Simulation summary

With PET-OMat-S (machine-learned potential), we obtain for Cu2ZnCl4 in I-42m a volume of 22.6 Å³ per atom.
With LMBJ, we obtain for Al2GaSb3 in R3 a theoretical smallest direct gap of 1.026 eV.
Calculations on RbTlSe in R3m with PET-OMAD-S (machine-learned potential) yield a lowest optical phonon at the zone centre (negative if imaginary) of 65.35 cm⁻¹.
With GGA-PBEsol, we obtain for L-Mg2NF (-1% (110) biaxial strain) a lowest optical phonon at the zone centre (negative if imaginary) of 112.3 cm⁻¹, a mean lattice thermal conductivity at 300 K of 15.86 W/(m K), a lattice thermal conductivity across the c axis at 300 K of 18.12 W/(m K), a lattice thermal conductivity along the c axis at 300 K of 11.35 W/(m K) and a mean lattice thermal conductivity at 300 K with a single isotope of each element of 16.19 W/(m K).
Calculations on AgGaSn in Fmmm with r²SCAN yield a density of 7.752 g/cm³, a mean distance to the nearest neighbour of 2.822 Å, a lattice constant a of 5.606 Å, a lattice constant b of 9.494 Å, a lattice constant c of 9.541 Å and a mean distance from the Ag site to its 10 nearest neighbours of 2.899 Å.
With Stillinger-Weber (force field), we obtain for sphalerite-type cadmium(II) selenide (+2.4% (110) biaxial strain) a volume of 28.6 Å³ per atom. When unstrained CdSe (P63mc) is measured, the volume is 28.05 Å³/atom (diffraction).
With MACE-MPA-0 (machine-learned potential), we obtain for ScSbO4 in Cmmm (-3% biaxial strain in the (010) plane) an energy relative to the unstrained cell of 38.60 meV/atom and a mean in-plane stress, positive in tension of -18.14 GPa.
Calculations on CdHg3STe3 in Amm2 (+0.8% biaxial strain in the (001) plane) with GAM yield an energy relative to the unstrained cell of 0.354 meV/atom and a mean in-plane stress, positive in tension of 0.251 GPa.